Simulation summary

## V5RhSi2 (P-4m2), neutral Si vacancy, 32-atom cell, from the pure elements
PET-OMat-S (machine-learned potential) results
formation energy: 4.07 eV

## Sn2Si5 (C2/m), neutral Sn-site vacancy (next to 3 Si and 1 Sn), 42-atom supercell
hybrid DFT (HSE06) results
calculated gap between the highest occupied and lowest unoccupied levels: 0.000 eV

## HfSn4Se10 (P-3m1)
r2SCAN+D3(BJ) results
unit cell dimension a: 3.809 Å
c lattice constant: 31.17 Å

## FeIr2Pt, (100)-oriented film, ~8 Å thick, outermost Fe replaced by Ru
DFT (LDA) results
electronic density of states near the Fermi level (within about 0.2 eV): 1.311 states/eV per atom
electron spin polarization in an energy window around E_F: -9.16 %
largest local magnetic moment (spin contribution): 2.639 μB

## GaAl5Sb6 (R3), neutral Sb-on-Ga antisite, 48-atom cell, from the pure elements
PET-OMAD-S+D3(BJ) (machine-learned potential) results
formation energy: 1.11 eV

## beta-indium monoselenide, Hg atom occupying an In lattice site, 1-in-16 replacement
r2SCAN+D3(BJ) results
unit cell dimension a: 4.041 Å
c lattice constant: 16.72 Å
mean distance between the dopant and its 4 nearest neighbours: 2.704 Å
relative change in volume per atom: -0.864 %

## V3B3C (Cmcm)
r2SCAN+D3(BJ) results
E_f: -0.81 eV/atom

## AlGeTe3, neutral Al-site vacancy in a sheet, 40-atom supercell
hybrid DFT (HSE06) results
ionisation energy: 5.46 eV

## AlGa2N3(100) surface (Cmc2_1), thickness t = 14.2 Å
HSE06@PBE results
calculated direct band gap: 3.629 eV
measured: AlGa2N3 (alloy, P63mc): band gap = 4.09 eV (film, photoluminescence peak)

## Au2Cu3, (001)-oriented film, ~15 Å thick, outermost Au replaced by Li
DFT (r2SCAN) results
work function Φ: 2.91 eV

## WCr4Ga (F-43m)
rev-vdW-DF2 results
electronic density of states near the Fermi level (within about 0.4 eV): 0.734 states/eV per atom

## Cu8In3Sn (Cm), neutral Cu vacancy (site 1 of 4), 36-atom cell, from the pure elements
MACE-MPA-0 (machine-learned potential) results
formation energy: 0.64 eV